GGA-PBEsol run on rutile VO₂ (P4₂/mnm, #136), uniaxial [110] strain of -1.5% finished: volume = 9.5 Å³/atom [measured: unstrained VO2 (P42/mnm): volume 9.77 Å³/atom (diffraction)]
GGA-PBEsol run on WCuNi6 (P4/mmm) finished: volume = 11.0 Å³/atom
GGA-PBEsol run on orthorhombic CdSnAs₂ (Ama2, #40), -0.75% isotropic strain within the (001) plane finished: volume = 28.0 Å³/atom
LDA run on trigonal MgAl₂GeO₆ (P3̄m1, #164), -1.6% isotropic strain within the (0001) plane finished: volume = 10.1 Å³/atom
PET-OMat-S (machine-learned potential) run on tetragonal FeRh₂Zn (P4/mmm, #123) finished: volume = 13.7 Å³/atom
GGA-PBEsol run on tetragonal CaRhCoP₂ (I4̄m2, #119), P = 12 GPa finished: volume = 13.5 Å³/atom
HSE run on NaLiBeGeSe4 (I-4), +0.5% uniaxial strain along [001] finished: volume = 23.1 Å³/atom
OFR2 run on hexagonal BiTe (P6₃/mmc, #194) finished: volume = 40.0 Å³/atom [measured: BiTe (P-3m1): volume 33.89 Å³/atom (diffraction)]
HSE06+D3 run on CO2 (Pa-3), +3% uniaxial strain along [110] finished: volume = 15.4 Å³/atom [measured: unstrained CO2 (Pa-3): volume 14.82 Å³/atom (150 K, diffraction)]
GGA-PBEsol run on orthorhombic TaV₂Ni₆Mg₃ (Cmmm, #65) finished: volume = 12.9 Å³/atom
r²SCAN run on tetragonal Ta₂Co (I4/mcm, #140), +2% isotropic strain within the (110) plane finished: volume = 15.6 Å³/atom [measured: unstrained Ta2Co (I4/mcm): volume 15.49 Å³/atom (diffraction)]
PET-MAD-S 1.6 (machine-learned potential) run on monoclinic Hf₅TiC₂N₄ (C2/m, #12) finished: volume = 11.6 Å³/atom
GGA-PBEsol run on hexagonal LaF₃ (P6₃/m, #176) finished: volume = 16.2 Å³/atom [measured: LaF3 (P-3c1): volume 13.80 Å³/atom (diffraction)]
GGA-PBEsol run on tetragonal CoRu₂Ni₃GeSi₅ (P4mm, #99) finished: volume = 12.1 Å³/atom
GGA-PBEsol run on tetragonal Hf₂Ir₂Co₂InAl (P4̄m2, #115) finished: volume = 15.1 Å³/atom
PET-MAD-S 1.6 (machine-learned potential) run on TaNbWRu3 (P4mm) finished: volume = 15.5 Å³/atom
GGA-PBEsol run on monoclinic BaScAgSe₃ (P2₁/m, #11), +0.8% isotropic strain within the (001) plane finished: volume = 25.1 Å³/atom
PET-OMat-S+D3(BJ) (machine-learned potential) run on CS2 (Pbcn), at 2 GPa finished: volume = 21.7 Å³/atom
mBEEF run on tetragonal Na₅CuN₂ (I4/mmm, #139), uniaxial [001] strain of -0.5% finished: volume = 22.4 Å³/atom
GFN1-xTB (tight binding) run on rhombohedral Si₇C₅Ge₂ (R3m, #160), P = 2 GPa finished: volume = 14.4 Å³/atom
LDA run on β-HgS (F4̄3m, #216), uniaxial [110] strain of +3.6% finished: volume = 24.9 Å³/atom [measured: unstrained HgS (F-43m): volume 25.05 Å³/atom (diffraction)]
GGA-PBEsol run on cubic Cd₃PbTe₄ (Pm3̄m, #221) finished: volume = 28.6 Å³/atom
r²SCAN run on NbCrMo2C2N2 (P-3m1), +3% uniaxial strain along [11-20] finished: volume = 10.2 Å³/atom
SevenNet-l3i5 (machine-learned potential) run on PdNi6Co3Sn2 (P-3m1) finished: volume = 12.7 Å³/atom
r²SCAN run on TaNb2SiC4 (P3m1), P3m1 order with 10% unlike pairs finished: volume = 13.2 Å³/atom
GGA-PBEsol run on CrAu5 (C2/m), +2% uniaxial strain along [001] finished: volume = 16.7 Å³/atom
PET-OMat-S (machine-learned potential) run on orthorhombic Ga₅PAs₄ (Imm2, #44), +3% isotropic strain within the (001) plane finished: volume = 23.9 Å³/atom
rev-vdW-DF2 run on trigonal NbWSe₂Te₂ (P3m1, #156), +0.5% isotropic strain within the (0001) plane finished: volume = 23.9 Å³/atom
r2SCAN+rVV10 run on C6H18SSi2 (C2/c) finished: volume = 9.8 Å³/atom [measured: volume 10.43 Å³/atom (100 K, diffraction)]
GGA-PBEsol run on HfV2TiN2 (Pm) (remark: doubtful: the cell's symmetry or starting geometry may have kept it from a lower structure) finished: volume = 11.9 Å³/atom
GGA-PBEsol run on pyrite-type PbO₂ (Pa3̄, #205), +0.5% isotropic strain within the (001) plane finished: volume = 13.0 Å³/atom [measured: unstrained PbO2 (P42/mnm): volume 13.88 Å³/atom (diffraction)]
HSE06+D3(BJ) run on monoclinic C₆H₃Cl₂NO₂ (P2₁/m, #11), P = 6 GPa finished: volume = 10.0 Å³/atom [measured: C6H3Cl2NO2 (P21/m) at ambient pressure: volume 13.26 Å³/atom (293 K, diffraction)]